Simulation summary

| Compound | Symmetry | Case | lab value | Method | Remark | Result |
|---|---|---|---|---|---|---|
| (010) Sr₃In₄Al₂ surface | C2/m, #12 | 9.7 Å film | - | r²SCAN+D3(BJ)-ATM | - | surface energy σ 0.90 J m⁻² |
| GdPt2In | P63/mmc | (10-10) surface, 3.9 Å film | - | PBEsol | - | net spin moment 1.79 μB/atom |
| MgNbZn₂ | P4/mmm, #123 | neutral Zn monovacancy, 32-atom cell, from the pure elements | - | PET-MAD-S 1.6 (machine-learned potential) | - | E_f 1.45 eV |
| GaAlP₂ | R3̄m, #166 | - | - | r2SCAN | - | ΔH_f -0.40 eV per atom |
| Pd₅In₂Ge | Pbam, #55 | Zn substitutional on In, 1 in 8 | - | PBEsol | - | substitution energy 0.08 eV |
| Y₂RuNi₃Ga₄ | P4̄m2, #115 | neutral Ni monovacancy (4-fold site), 30-atom cell | - | HSE06 | - | density of states N(E) averaged over approximately E_F ± 0.4 eV 0.472 states/eV per atom |
| Sr2AuIn3 | Cm | (010) surface, 9.7 Å film | - | r²SCAN+SOC | - | vacuum work function 3.66 eV |
| Ta₄GaAlC₂ | P6̄m2, #187 | P substitutional on C, 1 in 8 | - | HISS | - | density of states N(E) averaged over approximately E_F ± 0.4 eV 0.295 states/eV per atom |
| rock-salt YN | Fm3̄m, #225 | Br substitutional on N, 1 in 16 | - | LDA | - | theoretical energy gap between occupied and unoccupied states 0.000 eV |
| Fe₁₂GaGe₃ | Imm2, #44 | - | - | PBEsol | - | mean Ga–neighbor distance (12 nearest neighbors) 2.558 Å |
| CaRuPtSi₂ | I4̄m2, #119 | Al substitutional on Si, 1 in 10 | - | PET-OMat-S (machine-learned potential) | - | substitution energy 0.41 eV |
| WSTe | - | neutral W-on-Te antisite in a sheet, 48-atom cell | - | EV93 | doubtful | electron affinity 4.47 eV |
| TiNbO4 | Pmma | - | - | r²SCAN+D3(BJ) | - | net spin moment 0.16 μB/atom |
| CaFeSbO₅ | C2/c, #15 | Mn substitutional on Fe, 1 in 4 | - | DSH | - | theoretical max. energy gap near E_F 4.753 eV; theoretical energy gap between occupied and unoccupied states 4.753 eV; total magnetic moment per cell 1 μB; maximum local spin moment 4.220 μB |
| (100) LaBi₃ surface | I4/mmm, #139 | 11.8 Å film | - | SevenNet-l3i5 (machine-learned potential) | - | surface energy σ 0.52 J m⁻² |
| In3As2Sb | Cmc21 | (110) surface, 8.6 Å film | - | PBEsol | - | electron affinity 3.91 eV |
| MgAg2TiSe4 | I-4 | neutral Ag-on-Ti antisite, 32-atom cell, from the pure elements | - | HSE06 | doubtful: it includes the strain energy of another functional's geometry | E_f 5.89 eV |
| V₉Mo₂ | C2/m, #12 | - | - | PET-OMat-S (machine-learned potential) | - | Hill-averaged shear modulus G_H 23.13 GPa; isotropic Young's modulus in the Voigt–Reuss–Hill (VRH) scheme 66.54 GPa; ν_VRH 0.439; longitudinal acoustic velocity (polycrystalline average) 5.466 km/s; v_t (polycrystal) 1.805 km/s; elastic-constant Debye temperature T_D 254.8 K |
| GaAlSb₂ | Pmn2₁, #31 | - | - | HSE06 | - | ΔH_f -0.26 eV per atom |
| HfTl2Ga | Fmmm | - | - | r2SCAN | - | elastic-constant Debye temperature T_D 199.2 K |
| Ag4SiO4 | P42/n | Cr substituting for Si, 1 in 4 | - | r2SCAN | - | unit-cell edge length a 7.467 Å; cell parameter along the c axis 4.730 Å; avg. dopant–NN distance (4 neighbors) 1.767 Å; ΔV_atom/V_atom 0.796 % |
| FeCo₃ | R3̄m, #166 | - | - | HISS | - | theoretical bandgap energy 0.00 eV |
| ScIn₂GaN₄ | R3m, #160 | Mg substitutional on In (site 2 of 2), 1 in 8 | - | r²SCAN+rVV10 | - | substitution energy -1.03 eV |
| Si₄Sn₃Ge | P4̄3m, #215 | Ga substitutional on Si, 12.5% Ga | - | r2SCAN | - | unit-cell edge length a 5.912 Å; avg. dopant–NN distance (4 neighbors) 2.566 Å; ΔV_atom/V_atom 0.682 % |
| SnGeSSe₃ | Cm, #8 | - | - | PET-MAD-S 1.6+D3(BJ) (machine-learned potential) | - | volume 23.7 A^3/atom |
| (110) LiBi₃O₄At₂ surface | Amm2, #38 | 4.0 Å film | - | r²SCAN+D3(BJ) | - | ionization potential 5.25 eV |
| In₄Se₃S | Pm, #6 | sheet, 1 layer | - | LDA | doubtful: it includes the strain energy of another functional's geometry | ΔH_f -0.49 eV per atom |
| Li₂NiO₆I | R3, #146 | - | - | HSE06 | - | maximum local spin moment 1.248 μB |
| SnSe₂ | Fdd2, #43 | - | SnSe2 (P-3m1): formation enthalpy -120 kJ/mol, or -0.43 eV/atom (298 K, thermochemical tables) | PET-OMat-S+D3(BJ) (machine-learned potential) | - | ΔH_f -0.27 eV per atom |
| (110) Rb₂CdZn₂O₄ surface | C2/m, #12 | 13.1 Å film | - | GAM | doubtful: it includes the strain energy of another functional's geometry | surface energy σ 0.37 J m⁻² |
| (001) SrMgGe surface | Pnma, #62 | 16.9 Å film | - | HSE06 | - | surface energy σ 0.75 J m⁻² |
| Ca₂Pd₃Ga | R3̄m, #166 | neutral Pd monovacancy, 24-atom cell | - | HISS | - | density of states N(E) averaged over approximately E_F ± 0.4 eV 0.332 states/eV per atom |